## GeSe$_3$ in P2$_1$/m, no. 11
r2SCAN+rVV10 results
volume: 24.7 Å³/atom

## Ag2MgGeTe4 in I-4
r2SCAN+rVV10 results
volume: 31.4 Å³/atom

## CaMg15B144N16 in R3m
r²SCAN results
volume: 7.9 Å³/atom

## CuHg$_2$GaS$_4$ in Pmn2$_1$, no. 31
r2SCANh results
volume: 21.9 Å³/atom

## Ti$_{63}$Fe in Fmm2, no. 42
GGA-PBEsol results
volume: 16.6 Å³/atom

## CsNdZnTe3 in Cmcm
r²SCAN results
volume: 38.6 Å³/atom
experiment: volume 36.83 Å³/atom (153 K, diffraction)

## LiHf$_{36}$Sn$_{18}$P$_{17}$ in P-3m1, no. 164
r²SCAN results
volume: 20.5 Å³/atom

## Bi$_2$MoO$_4$(TeO$_3$)$_2$ in C2/c, no. 15
r2SCAN+rVV10 results
volume: 14.3 Å³/atom

## wurtz-kesterite Ag$_2$ZnSiS$_4$
r2SCANh results
volume: 20.9 Å³/atom

## CsNaS in P4/nmm
r2SCAN+rVV10 results
volume: 29.5 Å³/atom
experiment: volume 30.43 Å³/atom (diffraction)

## K2CuP in Cmcm
r²SCAN results
volume: 26.0 Å³/atom

## beta-MnO2 in P42/mnm
r²SCAN results
volume: 9.2 Å³/atom
experiment: volume 9.21 Å³/atom (diffraction)